{"formula": "Ca₂Ir₂Mg", "sg": "Immm, orthorhombic", "xc": "DFT (r2SCAN)", "volume [Å³/atom]": 21}
{"formula": "BaSrBiScO6", "sg": "I-4", "xc": "DFT (r2SCAN)", "volume [Å³/atom]": 14}
{"formula": "C₁₂FrN₁₂O₁₁Rb₁₁S", "sg": "P1, triclinic", "xc": "r2SCANh", "volume [Å³/atom]": 19}
{"formula": "Ag₁₀Hg₃In₃", "sg": "P3̄m1, trigonal", "xc": "DFT (r2SCAN)", "volume [Å³/atom]": 19}
{"formula": "Ge₄La₅", "sg": "Pnma, orthorhombic", "xc": "DFT (r2SCAN)", "volume [Å³/atom]": 29, "expt.": "volume = 28.46 Å³/atom (diffraction)"}
{"formula": "S₄Se₃₃", "sg": "C2, monoclinic", "xc": "r2SCAN+rVV10", "volume [Å³/atom]": 27}
{"formula": "Co₄Ni₅Ti", "sg": "Cmmm, orthorhombic", "xc": "DFT (r2SCAN)", "volume [Å³/atom]": 11}
{"formula": "O₂Sr", "sg": "Pa3̄, cubic", "xc": "DFT (r2SCAN)", "volume [Å³/atom]": 16, "expt.": "O2Sr (I4/mmm): volume = 13.76 Å³/atom (diffraction)"}
{"formula": "TaW2CoB3", "sg": "Cmcm", "xc": "DFT (r2SCAN)", "volume [Å³/atom]": 10}
{"formula": "Li6CdTe4", "sg": "Fd-3m", "xc": "r2SCAN+rVV10", "volume [Å³/atom]": 26}
{"formula": "Al₂Fe₃Mn", "sg": "Cmmm, orthorhombic", "xc": "DFT (r2SCAN)", "volume [Å³/atom]": 13}
{"formula": "MnAl2B", "sg": "Cmcm", "xc": "DFT (r2SCAN)", "volume [Å³/atom]": 12}
{"formula": "GaO₃₆Ti₁₇", "sg": "Cmmm, orthorhombic", "xc": "DFT (r2SCAN)", "volume [Å³/atom]": 10}
{"formula": "Ba₂O₆SbTl", "sg": "C2/m, monoclinic", "xc": "DFT (r2SCAN)", "volume [Å³/atom]": 15}
{"formula": "CuIn₂Pt₂SbZr₃", "sg": "Amm2, orthorhombic", "xc": "DFT (r2SCAN)", "volume [Å³/atom]": 19}
{"formula": "As₃Hf₃K₂P₄Pd₉", "sg": "P6̄, hexagonal", "xc": "r2SCAN+rVV10", "volume [Å³/atom]": 17}